Calculated properties

phonons alone in r²SCAN, at 300 K gives MgTi4B4N3 in P-3m1 (spin-orbit: if heavy) a phonon contribution to the electrical resistivity at 300 K of 59.98 μΩ·cm and an electron mean free path λ at 300 K (r2SCAN, with any SOC correction) of 3.2 nm.

phonons alone in PBEsol, with the spins held in order, at 300 K gives Fe3Ni in Fm-3m a phonon contribution to the electrical resistivity at 300 K of 4.03 μΩ·cm and an electron mean free path due to electron-phonon scattering at 300 K of 39.1 nm.

phonons alone in r²SCAN, at 300 K predicts that AlB2-type zirconium diboride in P6/mmm (spin-orbit: if heavy) has a phonon contribution to the electrical resistivity at 300 K of 5.16 μΩ·cm and an electron mean free path λ at 300 K (r2SCAN, with any SOC correction) of 47.2 nm. Experiment gives ZrB2 (P6/mmm) a resistivity of 10 μΩ cm (AlB2-type hexagonal, ceramic, 300 K, four-probe ac resistivity).

the Boltzmann equation for a metal (on r²SCAN's electron-phonon coupling, with PBEsol's spin-orbit correction) predicts that Ti2TlC in R-3m (spin-orbit: if heavy) has a phonon contribution to the electrical resistivity at 300 K of 15.37 μΩ·cm, a r2SCAN electron-phonon resistivity at 300 K in the lowest-resistivity direction, including any SOC correction of 11.73 μΩ·cm, a resistivity anisotropy ρ_max/ρ_min (r2SCAN, with any spin-orbit correction) of 3.45, an electron mean free path λ at 300 K (r2SCAN, with any SOC correction) of 12.0 nm, a Drude momentum relaxation time of electrons at 300 K in r2SCAN, with any spin-orbit coupling correction included of 22.4 fs and a 300 K resistivity of 8-nm-wide square nanowires from r2SCAN, corrected for spin-orbit interaction where applicable of 22.3 μΩ·cm.

phonons alone in r²SCAN, at 300 K gives Ti3Be7Si2 in C2 (spin-orbit: if heavy) a phonon contribution to the electrical resistivity at 300 K of 36.50 μΩ·cm and an electron mean free path λ at 300 K (r2SCAN, with any SOC correction) of 18.4 nm.

phonons alone in r²SCAN, at 300 K gives NbMo2TcGa3Al17 in P312 (spin-orbit: if heavy) a phonon contribution to the electrical resistivity at 300 K of 20.20 μΩ·cm and an electron mean free path λ at 300 K (r2SCAN, with any SOC correction) of 17.2 nm.

phonons alone in r²SCAN, at 300 K predicts that Sc5As4Se in I4/m (spin-orbit: if heavy) has a phonon contribution to the electrical resistivity at 300 K of 16.78 μΩ·cm and an electron mean free path λ at 300 K (r2SCAN, with any SOC correction) of 16.5 nm.

phonons alone in r²SCAN, at 300 K gives Zr2CN in I41/amd (spin-orbit: if heavy) a phonon contribution to the electrical resistivity at 300 K of 13.68 μΩ·cm and an electron mean free path λ at 300 K (r2SCAN, with any SOC correction) of 9.4 nm.